How well do first-principles methods describe TeO2 (P41212)?

Formation energy. Measurements give -322.7 kJ/mol, or -1.115 eV per atom (formation enthalpy). Calculations give -1.057 eV/atom with DFT-r2SCAN, -1.101 eV/atom with r²SCAN+rVV10 and -0.95 eV/atom with DFT-HSE06.